Calculated properties

| formula | space group | case | functional | result | experiment |
|---|---|---|---|---|---|
| TaVN2 | P-6, no. 174 | at a pressure of 6 GPa | DFT (LDA) | density of electronic states g(E) within roughly 0.4 eV on either side of the Fermi level 0.213 states/eV per atom | - |
| alpha-Ge3N4 | - | -1.6% (0001) biaxial strain | DFT-PBE | (0001) out-of-plane strain 1.020 % | - |
| CoBrCl | - | sheet, +0.5% biaxial strain in its plane | PW91 | ionisation energy 6.2 eV | - |
| ZrGeO4 | Cmmm, no. 65 | - | DFT-PBE | direction-averaged hole mass mh (harmonic mean) 1.759 m₀ | - |
| PbGeP2 | P3m1 | -3.6% biaxial strain in the (0001) plane, other dimensions held | PBE+D3(BJ) | strain energy per atom 24.95 meV per atom; average of the two in-plane principal stresses (tension taken as positive) -4.322 GPa | - |
| TaNbRu5Rh | Pmm2, no. 25 | - | PET-OMat-S (machine-learned potential) | volume per atom 15 Å³ per atom | - |
| Zn3CTe | Pmmm, no. 47 | - | PW91 | computed E_gap 0.0 eV | - |
| Lu3Fe6Ni2Al | P63/mmc, no. 194 | - | DFT-PBE | volume per atom 15 Å³ per atom | - |
| C54-TiSi2 | - | - | DFT-PBEsol | volume per atom 14 Å³ per atom | volume 14.14 Å³/atom (diffraction) |
| Na2PtO2 | Immm, no. 71 | -1.2% (001) biaxial strain | DFT (LDA) | electron effective mass m* 0.83 m₀ | - |
| BaSrTi2O6 | Amm2, no. 38 | uniaxial strain ε = +1.5% along [001] | DFT (LDA) | computed lowest direct band-gap energy E_dir 2.256 eV | BaSrTi2O6 (alloy, Pm-3m): smallest direct gap 3.96 eV (film, optical transmittance) |
| tetragonal perovskite BaPbO3 | - | - | PBEsol0 | computed lowest direct band-gap energy E_dir 1.101 eV | - |
| ZnSnO3 | R32 | - | rigid-ion Morse (force field) | stiffness matrix element C44 74.49 GPa; ν (Hill average) 0.296; polycrystalline longitudinal sound velocity 6.139 km s⁻¹; speed of sound (shear waves, polycrystal) 3.305 km s⁻¹; Debye temperature from elastic wave velocities 491.9 K | - |
| Tb2Mn12Si7 | P-6, no. 174 | - | DFT-PBE | volume per atom 14 Å³ per atom | - |
| anatase TiO2 | - | -3% (110) biaxial strain, out-of-plane dimension fixed | LDA (VWN) | computed lowest direct band-gap energy E_dir 2.403 eV | unstrained TiO2 (anatase, I41/amd): smallest direct gap 3.98 eV (experiment quoted from earlier work) |
| TiFe | Pm-3m, no. 221 | - | DFT (LDA) | density of electronic states g(E) within roughly 0.2 eV on either side of the Fermi level 0.323 states/eV per atom; ⟨vF⟩ 4.486 10⁵ m/s | - |